Calculated properties

CaF2 [P42/mnm] by DFT-r2SCAN -> volume 15.9 Å³ per atom; vs experimental value: CaF2 (Fm-3m): volume 13.59 Å³/atom (diffraction)